Computed values

r2SCAN+rVV10 predicts that a (100) slab of perovskite YGaO3 (Pnma) has a surface energy of 1.67 J/m2.

r2SCAN meta-GGA gives Ta5Ni4P4 (I4/m) a density of 12.25 g/cm³, an energy above competing phases of -49 meV/atom, a cohesive energy of 6.38 eV/atom and a states at Fermi level of 0.35 per eV per atom.

the study of a defect (r2SCAN+rVV10, against HSE06's band edges) gives a lead atom occupying a bismuth lattice site in BiS2 (C2/m) a defect's formation energy in mid-gap, under the growth that favours it of 0.05 eV.

r2SCAN meta-GGA predicts that a (101) slab of ZrCoSi (Pnma) has a surface energy of 1.95 J/m2.

r2SCAN meta-GGA gives Hf12Sn3MoO32 (C2) a shear modulus of 82 GPa and a Young's modulus of 217 GPa.

r2SCAN+rVV10 gives Cs2CdTe2 (Ibam) a volume of 44.9 Å³/atom.

r2SCAN+rVV10 predicts that CaNbO4 (P-1) has a formation energy of -2.92 eV/atom.

r2SCAN meta-GGA gives a (001) slab of ThSbTe (P4/nmm) a surface energy of 0.35 J/m2.

HSE06 hybrid DFT gives CsSCN (Pnma) a calculated band gap of 5.45 eV.

HSEsol gives TeO2 (P212121) a volume of 15.3 Å³/atom. Experiment gives TeO2 (P212121) a volume of 15.23 Å³/atom (diffraction).

r2SCAN+rVV10 gives KLaTiO4 (P4/nmm) a net magnetic moment of 0.00 μB/atom.

DFT-LDA gives α-Ta2C (P-3m1) a bulk modulus of 282 GPa.